Simulation summary

r2SCAN run on SrN2 (I4/mmm), neutral N vacancy, 24-atom cell, N-rich finished: defect formation energy = 0.86 eV
PBEsol run on ordered Sn0.625Ge0.375 (P-43m), substitutional As impurity at the Ge site (AsGe), substitution level 1/12 (remark: doubtful) finished: substitution energy E_sub = 0.10 eV
PBEsol run on CoNiAl2 (P21) finished: atomic volume = 11.9 Å³/atom
PET-MAD-S 1.6 (machine-learned potential) run on In2Al2AsPSb2 (Pm) finished: VRH shear modulus G = 26.86 GPa, Young's modulus (Voigt–Reuss–Hill average) = 69.29 GPa, highest Γ-point phonon frequency of the simulation cell = 339.4 1/cm, mixing energy relative to InAlAsSb and InAlPSb in the Pm structure = 7.802 meV atom⁻¹, Voigt-Reuss-Hill Poisson ratio ν_VRH = 0.290, calculated Vickers hardness (empirical relation) = 4.057 GPa
PBEsol run on ordered Cd0.5Zn0.5O (Pmc21) finished: ΔHf = -1.25 eV atom⁻¹
PBE run on Pd (Fm-3m) finished: density of states N(E) averaged over approximately EF ± 0.2 eV = 2.114 states/eV per atom, ⟨vF⟩ = 2.983 10⁵ m/s
PBEsol run on Ca12BiP2Sb3O3 (Fmm2) finished: average electron effective mass = 0.23 m_0
PBE run on Nb2AlC MAX phase, (10-10) surface, 10.8 Å thin film finished: calculated E_gap = 0.00 eV [lab value: bulk Nb2AlC (P63/mmc): band gap = 0 eV (a metal, no gap)]
LDA run on ordered In0.5Ga0.5Se (R3m), 2D slab, N = 2 layers (remark: doubtful) finished: electron affinity = 4.86 eV
PBEsol run on InAlAs2 (P3m1) finished: ΔHf = -0.29 eV atom⁻¹
PBE run on WTaCuAl5 (P4/mmm), substitutional Ag impurity at the Cu site (AgCu), substitution level 1/4 (remark: doubtful) finished: density of states N(E) averaged over approximately EF ± 0.4 eV = 0.367 states/eV per atom
PBE+D3(BJ) run on HfSSe (P3m1), 2D slab, N = 2 layers finished: cleavage energy Ecl = 0.43 J/m^2